IrSiSe (space group #14), at 600 K by DFT (r2SCAN) => lattice contribution to the thermal conductivity parallel to a 10 W/m·K, b-direction phonon thermal conductivity kph 13 W/m·K, κ_lat (c axis) 12 W/m·K
AgPN2 (space group #122), at 300 K by DFT (r2SCAN) => lattice contribution to the thermal conductivity parallel to a 16 W/m·K, b-direction phonon thermal conductivity kph 16 W/m·K, κ_lat (c axis) 15 W/m·K
YWB4 (space group Pbam), at 600 K by DFT (r2SCAN) => lattice contribution to the thermal conductivity parallel to a 14 W/m·K, b-direction phonon thermal conductivity kph 13 W/m·K, κ_lat (c axis) 21 W/m·K
tetragonal BiOCl (space group #129), at 300 K by r2SCAN+rVV10 => κL 4.0 W/m·K, κL (isotopically pure) 4.0 W/m·K, lattice thermal conductivity of a polycrystal with 100 nm grains 3.2 W/m·K, lattice contribution to the thermal diffusivity 2.0 mm²/s, CV/V 1.99 MJ/(m³ K), anharmonic phonon line width in % of frequency (heat-capacity-weighted average) 3.0; vs experimental value: thermal conductivity 1.2 W/(m K) (polycrystal, in the basal plane, 295 K)